MACE-MPA-0 (machine-learned potential) gives Pt2ZnCoO4 (space group P2/m, #10) a cell volume per atom of 11.2 Å³/atom.

Experimentally, CoSi (P213) has a highest zone-centre phonon of 420 cm⁻¹ (single crystal, infrared reflectivity). rev-vdW-DF2 predicts that ε-CoSi (remark: without LO-TO splitting) has a highest optical phonon frequency at Γ of 428 1/cm.

GGA-PBEsol predicts that TiSiC2 (space group P63mc, #186) has an E_f of -0.10 eV atom⁻¹.

RPBE gives ScIn2GaO6 (space group R3, #146) (remark: doubtful: it includes the strain energy of another functional's geometry) an E_f of -1.90 eV atom⁻¹.

PBE+D3(BJ) gives Sb2S3 (space group R-3m, #166) (biaxially strained by +2.4% in the (0001) plane) an E(ε) − E(0) of 8.766 meV per atom and a direction-averaged in-plane stress σ_ip (positive for tension) of 2.438 GPa.

PBE+D3(BJ) predicts that As2Sr2CaCu2O8 (space group I4/mmm, #139) has a cell volume per atom of 13.4 Å³/atom.

GGA-PBE gives VPd15Ga2Al2 (space group P4/mmm, #123) a cell volume per atom of 14.9 Å³/atom.

SevenNet-0 (machine-learned potential) predicts that ε-FeSi (space group P213) (-4.5% uniaxial strain along [111]) has a wavenumber of the lowest-lying optical phonon at the Brillouin zone centre (negative if imaginary) of 98.97 1/cm.

Measurements on PbWO4 (I41/a) find a volume of 14.87 Å³/atom (1 K, diffraction). r²SCAN+rVV10 gives scheelite-type PbWO4 a cell volume per atom of 14.8 Å³/atom.

In the lab, unstrained Fe2O3 (C2/c) shows a volume of 10.07 Å³/atom (293 K, diffraction). GGA-PBEsol predicts that Fe2O3 (space group R-3c) (+1.5% biaxial strain in the (10-10) plane) has a cell volume per atom of 8.5 Å³/atom.

GGA-PBE gives Rb2Sr8Si3S5 (space group Fmm2, #42) (remark: doubtful) a density of electronic states g(E) within roughly 0.4 eV on either side of the Fermi level of 0.470 states/eV per atom.

Experimentally, ZnS (P63mc) has a volume of 19.81 Å³/atom (diffraction). Stillinger-Weber (force field) gives wurtzite ZnS (space group P63mc) (started as wurtzite) a cell volume per atom of 19.7 Å³/atom.

GGA-PBEsol gives MgCd2SeTe2 (space group P3m1) (-1.6% uniaxial strain along [1-100]) an E(ε) − E(0) of 1.109 meV per atom and an axial stress under uniaxial loading (tensile positive) of -0.644 GPa.

GGA-PBEsol gives SrLaGaO4 (space group I4mm, #107) (biaxially strained by +1.5% in the (110) plane) an E(ε) − E(0) of 4.766 meV per atom and a direction-averaged in-plane stress σ_ip (positive for tension) of 3.968 GPa.

GGA-PBE gives BaAg2ZrTe4 (space group Cmm2, #35) (under uniaxial strain of -0.5% in the [010] direction) an effective mass of electrons of 0.50 m0.

DFT-LDA gives TiSi3O8 (space group R3m, #160) (+3.38% shear deformation between [0001] and [1-100]) (remark: doubtful: the differences between the cells may be largely numerical noise or rounding) an effective mass of electrons of 4.38 m0.